Computed values

| Compound | Space group | System | experiment | Method | Remark | Result |
|---|---|---|---|---|---|---|
| ordered Ga₂.₅Al₀.₅P₂Bi | No. 25 | - | - | DFT-PBEsol | - | B0 65 GPa |
| MnSi | No. 221 | - | MnSi (P213): volume 11.84 Å³/atom (diffraction) | DFT-r2SCAN | - | atomic volume 10.6 Å³/atom |
| NaKAuAs | No. 40 | - | - | DFT-r2SCAN | - | lowest zone-center optical phonon frequency (negative if imaginary) 46.72 cm^-1 |
| ordered MgHf₀.₅Zr₁.₅In₃ | No. 107 | at p = 3 GPa | - | DFT-HSE06 | - | average DOS within approximately ±0.4 eV of the Fermi level 0.400 states/eV per atom |
| YVS₄ | No. 88 | - | - | PBEsol+U | - | hole conductivity effective mass (directional harmonic mean) 1.202 m₀ |
| CsBe₄P₂As | No. 123 | - | - | DFT-r2SCAN | - | effective mass of electrons 0.36 m₀ |
| Ge₂O₃ | No. 14 | - | - | DFT-r2SCAN | - | calculated Eg 2.29 eV |
| anatase-type ZrO₂ | - | - | ZrO2 (phase not stated): refractive index 2.19, size of the birefringence 0.07; ZrO2 (tetragonal, P42/nmc): electronic permittivity 4.9 (orientation average) | DFT-PBEsol | - | lowest zone-center optical phonon frequency (negative if imaginary) 123.1 cm^-1; mean electronic dielectric constant ε∞ 4.476; long-wavelength index of refraction (isotropic average) 2.116; birefringence (ne − no) -0.048 |
| CdPbSeTe | No. 156 | - | - | revM06 | - | calculated Eg (direct) 3.134 eV |
| Pt₄Au | No. 87 | - | - | HISS | doubtful: it relaxed to a cell whose proportions differ from the given one's by over 8% | atomic volume 15.5 Å³/atom |
| Al6BAs7 | R3m | on the lattice of Al6BP7 | - | TPSS | - | calculated Eg (direct) 0.740 eV |
| Zr₅Si | No. 155 | in the Ti₅Si lattice | - | DFT-r2SCAN | - | average DOS within approximately ±0.2 eV of the Fermi level 0.775 states/eV per atom |